Ni2Rh3Hf3B (space group P-62m)
functional: vdW-DF2
atomic volume: 15.3 Å^3/atom

AuV5 (space group Cmmm)
functional: PET-MAD-S 1.6 (machine-learned potential)
atomic volume: 13.9 Å^3/atom

GeS (space group R-3m)
functional: rVV10
atomic volume: 22.7 Å^3/atom
observed: GeS (Pnma): volume = 20.48 Å³/atom (diffraction)

ZnCd2MgTe4 (space group R3m)
functional: SCAN+rVV10
atomic volume: 32.5 Å^3/atom

Cu2IrMn (space group I4/mmm)
functional: HSE06 hybrid DFT
atomic volume: 13.4 Å^3/atom

ScZr3N (space group Pm-3m)
functional: DFT (PBEsol)
atomic volume: 18.4 Å^3/atom

Cd2Al3ZnCa3 (space group P-62m)
functional: r2SCAN meta-GGA
atomic volume: 22.9 Å^3/atom

Ga4P2AsSb (space group P3m1), +2% uniaxial strain along [1-100]
functional: DFT (PBEsol)
atomic volume: 22.9 Å^3/atom

Ba2STe (space group P4/mmm)
functional: vdW-DF3-opt1
atomic volume: 37.5 Å^3/atom

Al2Ni2Co4Nb3Ti (space group Cm)
functional: r2SCAN meta-GGA
atomic volume: 13.1 Å^3/atom

AlPdCuZr (space group F-43m)
functional: r2SCAN meta-GGA
atomic volume: 15.8 Å^3/atom

Zn2Ni2La4BC (space group I4/mmm)
functional: DFT (PBEsol)
atomic volume: 21.0 Å^3/atom